Calculated properties

Task: estimate the HSE result for GaBiF6 (R-3).
Answer: calculated smallest direct gap 6.654 eV and hole mass (harmonic mean over directions) 1.453 m_e

In experiments on AlSb (F-43m), the volume is 28.86 Å³/atom (diffraction).
Q: What does HSE give for zinc-blende aluminum antimonide?
A: The volume is 29.4 Å³ per atom.

Q: What does MS1 give for BaSb2O6 (P4/mmm) (-1% biaxial strain in the (001) plane)?
A: The density of states within about 0.2 eV of the Fermi level is 0.225 states/eV per atom, the energy relative to the unstrained cell is 3.145 meV/atom and the mean in-plane stress, positive in tension is -3.330 GPa.

Task: estimate the r²SCAN result for CuHg2AlS4 (I-4).
Answer: electron effective mass 0.10 electron masses

Task: estimate the GGA-PBEsol result for Zr2SbS (R3m).
Answer: elastic constant C13 103.1 GPa, elastic constant C33 204.9 GPa, elastic constant C44 94.36 GPa, Drude plasma energy (mean over directions) 4.676 eV, Drude plasma energy (in the basal plane) 4.704 eV and Drude plasma energy (along c) 4.619 eV

Task: estimate the SevenNet-0 (machine-learned potential) result for Pb4SbBiO (I4mm) (remark: doubtful: it relaxed to a cell whose proportions differ from the given one's by over 8%).
Answer: volume 30.0 Å³ per atom

Task: estimate the r²SCAN result for Cu4PdYb (F-43m) (remark: doubtful: two programs disagree under PBEsol).
Answer: formation energy -0.30 eV per atom

Q: What does GGA-PBEsol give for Au3P2 (P-4m2)?
A: The formation energy is 0.21 eV per atom.